DFT results

1. Sr<sub>2</sub>GeSe<sub>4</sub> in Ama2: HSE06 theoretical least direct gap 2.75 eV, theoretical band gap with spin-orbit coupling 2.64 eV; vs expt.: band gap 2.0 eV (optical)
2. CuPt-ordered InGaP2 in R3m: r2SCAN+rVV10 theoretical least direct gap 1.11 eV; vs expt.: band gap 1.85 eV (CuPt-ordered, 298 K, ordered alloy, smallest gap observed)
3. K<sub>2</sub>AgTaS<sub>4</sub> in Fddd: r2SCAN+rVV10 theoretical least direct gap 2.73 eV
4. CuInSnSe<sub>4</sub> in I-4: r2SCANh theoretical least direct gap 1.32 eV, theoretical band gap with spin-orbit coupling 1.24 eV, density 5.39 g/cm³, energy above competing phases 5 meV/atom; vs expt.: CuInSnSe4 (tetragonal): band gap 0.71 eV, density 5.58 g/cm³ (calculated from X-ray cell)
5. BaBe<sub>2</sub>N<sub>2</sub> in I4/mcm: HSE06 theoretical least direct gap 2.38 eV
6. KLiS in P4/nmm: HSE06 theoretical least direct gap 4.29 eV
7. HgCdTe2 in C2/m: HSE06 theoretical least direct gap 0.92 eV, theoretical band gap with spin-orbit coupling 0.46 eV
8. NaBa<sub>4</sub>B<sub>3</sub>N<sub>6</sub> in Im-3m: HSE06 theoretical least direct gap 3.73 eV, theoretical band gap with spin-orbit coupling 3.12 eV